Calculated properties

formula, space group, case, method, remark, result, lab value
monoclinic Sn4Cu3Au, P2/m, -, vdW-DF-cx, "doubtful: the k-mesh, or the interpolation on it, may be too coarse", DOS near E_F (about ±0.2 eV) 0.332 states/eV per atom, -
tetragonal CoRuGeSi, P4mm, -, DFT (PBEsol), -, "DOS near E_F (about ±0.2 eV) 0.537 states/eV per atom; polarization-averaged intraband plasma energy 4.602 eV; ħω_p,ab 5.018 eV; c-axis Drude plasma frequency 3.630 eV; ρ × λ (directional average) 11.63 10⁻¹⁶ Ω m²; basal-plane ρλ 9.426 10⁻¹⁶ Ω m²", -
tetragonal W2N, I41/amd, -, SCAN, doubtful: it includes the strain energy of another functional's geometry, formation enthalpy -0.06 eV atom⁻¹, W2N (Fm-3m): formation enthalpy = -17.2 kcal/mol (298 K)
TaAl, Cmmm, -, DFT (PBEsol), -, isotropic aggregate V_S 2.597 km s⁻¹; θ_D from the mean sound velocity 339.9 K, -
rhombohedral ordered Sc0.5In0.5N, R-3m, +0.8% equibiaxial strain in (0001), DFT (PBEsol), -, "lowest zone-center optical phonon frequency (negative if imaginary) 130.4 cm⁻¹; relative permittivity ε_r (electronic contribution, averaged over directions) 9.207; mean long-wavelength refractive index 3.034; birefringence (n_e − n_o) -0.103", -
ilmenite-type MnGeO3, R-3, -, DFT (PBEsol), -, mean atomic volume 10.4 Å^3/atom, MnGeO3 (Pbca): volume = 12.20 Å³/atom (diffraction)
cubic Al2Fe3B, P4332, -, DFT (PBE), -, net magnetization 0.81 μ_B/atom, -
rhombohedral Ni3ZnO4, R-3m, -, DFT (PBEsol), -, net magnetization 0.00 μ_B/atom, -
SrCaHfIrO6, I-4, +0.75% uniaxial strain along [100], MACE-MPA-0 (machine-learned potential), -, "E_strained − E_unstrained 0.327 meV per atom; σ (uniaxial, tension positive) 1.085 GPa", -
cubic ordered PbS0.5Se0.5, Fd-3m, -, MS2, -, electron band mass 0.13 m₀, -
monoclinic W4As3Te2I3, Pm, -, PBE+D3(BJ), -, formation enthalpy 0.11 eV atom⁻¹, -
monoclinic Hg4SSe2Te, Pm, -, DFT (PBE), -, mean atomic volume 31.3 Å^3/atom, -
orthorhombic Ga2Sc2YN5, Imm2, uniaxial strain ∥ [001]: +1.6%, r²SCAN+D3(BJ), -, "hole conductivity effective mass (directional harmonic mean) 0.468 m₀; E_strained − E_unstrained 2.751 meV per atom; σ (uniaxial, tension positive) 4.523 GPa", -
trigonal CSi3, P3m1, -, TPSS, -, computed E_g 0.00 eV, -
Sn3Ge3As8, R-3m, -, r²SCAN+D3(BJ)-ATM, -, DOS near E_F (about ±0.4 eV) 0.512 states/eV per atom, -
orthorhombic AgCoGe2, Pmn21, -, DFT (PBEsol), -, mean atomic volume 15.2 Å^3/atom, -